Calculated properties

Hf4C3N (Cmmm), B at the N position, 1 of 4 replaced
functional: PBEsol
average DOS within approximately ±0.4 eV of the Fermi level: 0.161 states/eV per atom

zinc silicon nitride (ZnSiN2) (P3m1), (11-20) surface, film 9.1 angstroms in thickness
functional: HSEsol
calculated energy band gap: 2.30 eV

Ta5Sb3As (Cm)
functional: PBEsol
enthalpy of formation: -0.29 eV atom⁻¹

palladium disulfide (PdS2) (Pbca), (010) surface, film 8.4 angstroms in thickness
functional: LDA
average DOS within approximately ±0.2 eV of the Fermi level: 0.339 states/eV per atom

HfSeTe (P-6m2), Sb at the Hf position (next to 6 Se), doped with 25% antimony and biaxially strained by -0.5% in the (0001) plane
functional: rev-vdW-DF2
average DOS within approximately ±0.4 eV of the Fermi level: 0.567 states/eV per atom

ZnSnO3 (C2/m)
functional: MACE-MPA-0 (machine-learned potential)
K_0: 112 GPa

IrYC2(010) slab (Amm2), film 11.6 angstroms in thickness
functional: optB88-vdW
surface energy per unit area: 2.24 J/m^2

FeMnPBr (Pmm2), isolated sheet, 4L
functional: rVV10
average nearest-neighbor distance ⟨d_NN⟩: 2.343 Å
thickness excluding van der Waals radii: 20.84 Å
average interlayer distance d: 5.863 Å

CdZnGeSiO6 (R3)
functional: PBEsol
θ_D from the mean sound velocity: 476.8 K

ε-FeSi (P213), (001) surface, 6.6 Å film
functional: PBEsol
E_vac − E_F: 4.58 eV

ordered Ga0.125Al0.875As (C2/m), neutral antisite Al on the As sublattice (site 1 of 3), 32-atom host supercell
functional: PBEsol
mean outward displacement of first-shell atoms from the defect site: 0.081 Å
maximum host-atom displacement: 0.331 Å

ReW2(001) slab (Fmmm), film 6.6 angstroms in thickness
functional: PBE
average DOS within approximately ±0.2 eV of the Fermi level: 0.993 states/eV per atom

HfTi2VO8 (P2)
functional: PBEsol
remark: doubtful
average DOS within approximately ±0.4 eV of the Fermi level: 0.267 states/eV per atom
spin polarization near the Fermi level: 90.05 %

SnPbSr4Ba2O2 (P-4m2)
functional: LDA
D_calc: 5.934 g/cc
average nearest-neighbor distance ⟨d_NN⟩: 2.782 Å
lattice parameter a: 5.208 Å
c-axis lattice parameter: 10.14 Å
Sr–neighbour distance averaged over the 2 closest atoms: 2.570 Å
Ba–neighbour distance averaged over the 2 closest atoms: 2.604 Å

NaLaOSe (R3m), neutral Na vacancy, 28-atom cell
functional: r2SCAN
remark: doubtful: the moment doesn't fit the electron count, so bands are partly filled on this k-mesh
total spin magnetic moment of the cell: 0.769 μ_B
largest on-site spin moment: 0.114 μ_B

Si4GeC3 (P-43m), P at the Ge position, 1 of 4 replaced
functional: PET-OMat-S (machine-learned potential)
energy of substitution: -2.02 eV

GaAl2InO6 (R3)
functional: PBE
alloy formation enthalpy from the R3 parent compounds InGa3O6 and InAl3O6: 0.887 meV atom⁻¹

Nb6Ta4ZrHfN12 (Cm)
functional: SevenNet-l3i5 (machine-learned potential)
K_0: 310 GPa

MoW2TeS2Se3, isolated sheet
functional: PBE+rVV10L
remark: doubtful
ionization energy: 5.40 eV

low quartz (silicon dioxide)
functional: MACE-MPA-0 (machine-learned potential)
V/N: 13.4 Å³/atom
measured: volume = 12.58 Å³/atom (diffraction)

hexagonal trisodium bismuthide(10-10) slab (P63/mmc), film 4.7 angstroms in thickness
functional: PBEsol
ionization energy: 2.76 eV

ordered Ge0.5Si0.5O2(100) slab (Cmmm), film 15.3 angstroms in thickness
functional: PBE
ionization energy: 7.93 eV

Co2PdSi6 (P-3m1)
functional: optB86b-vdW
calculated energy band gap: 0.00 eV

SnZrTiSiO8 (P-1)
functional: r2SCAN
directionally averaged hole effective mass (harmonic mean): 1.818 m_e